formula, symmetry, system, expt., theory, remark, "calculated direct gap E_g,dir [eV]"
orthorhombic perovskite bismuth indate, No. 33, -, -, r2SCAN+D3(BJ), -, 3.565
trigonal ordered NaNbSe1.5S0.5, No. 156, "(11-20) face, slab thickness = 5.2 Å", -, HISS, -, 0.993
orthorhombic CGeSi2, No. 42, "(100) face, slab thickness = 3.5 Å", -, TM, -, 0.224
CsNaHgTe2, I-4m2, "(100) surface, 9.5 Å film", -, HISS+SOC, -, 1.582
CaBiO2Cl, P21/m, -, -, sX-LDA, -, 4.692
monoclinic S2Se2SnZr, No. 8, "two-dimensional crystal, 1-layer-thick film", -, DFT-r2SCAN, -, 0.778
KTaO3, R-3, -, "KTaO3 (Pm-3m): smallest direct gap = 4.35 eV (single crystal, spectroscopic ellipsometry)", optB86b-vdW, -, 4.672
Al4CO4, Cmc21, "(110) surface, 9.6 Å film", -, HSE06@PBE, -, 0.995
monoclinic Bi2Se3 (bismuth selenide), No. 11, "(100) face, slab thickness = 7.2 Å", "bulk Bi2Se3 (tetradymite, R-3m): band gap = 0.27 eV (298 K)", mBEEF, -, 1.499
AlBNP, P3m1, -, -, DFT-PBEsol, -, 1.253
rhombohedral ClCsF6, No. 166, -, -, DFT-r2SCAN, -, 3.552
orthorhombic AcBr2I, No. 63, -, -, DFT-r2SCAN, -, 3.491
Ga2AsSb, Pmn21, "(100) surface, 8.3 Å film", "bulk GaAs0.5Sb0.5 (alloy, F-43m): band gap = 0.81 eV", DFT-HSE06, -, 1.499
InGa2BAs4, Cm, -, -, HSE03, -, 0.449
trigonal ordered Cd0.25Hg0.5Zn0.25S, No. 156, "(11-20) face, slab thickness = 10.1 Å", -, DFT-HSE06, -, 1.991
CuBiO3, Pnma, -, -, DFT-HSE06, doubtful, 0.356